DFT results

compound; space group; system; theory; remark; result; experiment
rhombohedral GaPtCa₂O₆; #148; at 4 GPa; HSE06; -; atomic volume 11 Å^3/atom; -
monoclinic ordered Hf₀.₅Zr₀.₅Mg₅; #12; -; HSE06; -; "N(E) within ~0.4 eV of E_F 0.500 states/eV per atom; maximum phonon frequency at Γ (simulation cell) 274.0 cm⁻¹; ΔH_mix relative to HfMg₅ (Cmmm) and ZrMg₅ (Cmmm) 0.239 meV per atom"; -
hexagonal Cu₂Pt₃Ca; #191; -; LAK; -; atomic volume 18 Å^3/atom; -
L12 Pt₃Zn; #221; -; LDA; -; atomic volume 14 Å^3/atom; volume 14.75 Å³/atom (diffraction)
cubic AlCoVLi; #216; +2.4% biaxial strain in the (001) plane; HSE06; -; "calculated direct gap E_g,dir 1.230 eV; E_strain 12.02 meV per atom; average in-plane stress (σ_xx + σ_yy)/2 (tensile > 0) 6.768 GPa"; -
cubic PtZnAs; #216; -; PBEsol; doubtful: two programs disagree under PBEsol; electron-phonon coupling constant λ 1.044; -
monoclinic InSrClBr₂; #11; -; LDA; doubtful: it includes the strain energy of another functional's geometry; formation enthalpy -1.8 eV atom⁻¹; -
tetragonal Ga₂AuSc₃; #123; -; HSE06; -; N(E) within ~0.2 eV of E_F 0.459 states/eV per atom; -
alpha-AlAgO₂; -; +1% biaxial strain in the (0001) plane; r2SCAN; -; atomic volume 11 Å^3/atom; unstrained AlAgO2 (P63/mmc): volume 11.09 Å³/atom (diffraction)
monoclinic Sc₃Ag₂LiO₆; #12; -; r2SCAN; -; atomic volume 13 Å^3/atom; -
tetragonal Ba₂KPO; #123; -; MACE-MPA-0 (machine-learned potential); -; lowest optical phonon frequency at Γ (imaginary shown as negative) -30.98 cm⁻¹; -
orthorhombic AlGaZn₂Ca; #44; -; rMS-RPBEl; -; N(E) within ~0.2 eV of E_F 0.357 states/eV per atom; -
AlB2-type Ga₂Ba; -; -; r2SCAN; -; "phonon-limited in-plane resistivity ρ_ab at room temperature 63.25 uOhm cm; c-axis resistivity due to electron-phonon scattering at room temperature 213.9 uOhm cm; electron-phonon coupling constant λ 0.520; electron mean free path λ (300 K) 3.769 nm"; -
rhombohedral Mo₃Nb₂; #166; -; PET-OMAD-S (machine-learned potential); -; lowest optical phonon frequency at Γ (imaginary shown as negative) 187.9 cm⁻¹; -
cubic AlSrF₆; #225; +1.2% biaxial strain in the (001) plane; r2SCAN; -; calculated E_gap 0.0 eV; -
cubic Pt₆Mg₂C; #225; -; SCAN; -; formation enthalpy -0.5 eV atom⁻¹; -
orthorhombic Mo₄W₃Ta; #47; +0.75% biaxial strain in the (100) plane; PBEsol; -; atomic volume 16 Å^3/atom; -
hexagonal SrLiAs; #187; -; PBEsol; -; B_0 41 GPa; -
orthorhombic GaZnTiMg; #47; -; PBEsol; -; "lowest optical phonon frequency at Γ (imaginary shown as negative) 129.0 cm⁻¹; electron-phonon coupling constant λ 0.179; electron mean free path λ (300 K) 11.66 nm"; -
tetragonal NiZnP; #129; -; PBEsol+DMFT; -; "max. long-lived d moment (PM state) 0.043 μB; max. d-shell μ_inst 0.957 μB; quasiparticle mass renormalization 1.175"; -
hexagonal LaMg₆Ca; #187; -; PBEsol; -; "elastic tensor component C33 72.47 GPa; elastic tensor component C44 12.43 GPa; ν (Hill average) 0.406"; -
orthorhombic NiAgY; #74; -; LDA; -; N(E) within ~0.2 eV of E_F 0.688 states/eV per atom; -
rhombohedral ZrCaP₂; #166; -; r2SCAN; without LO-TO splitting; highest-frequency Γ mode without LO–TO splitting 331 cm⁻¹; -
CaPbTe2; R-3m; -; PET-OMat-S (machine-learned potential); -; "elastic tensor component C44 31.06 GPa; ν (Hill average) 0.259; polycrystalline P-wave velocity 3.277 km s⁻¹; polycrystalline shear wave velocity 1.869 km s⁻¹; Θ_D (elastic) 190.2 K"; -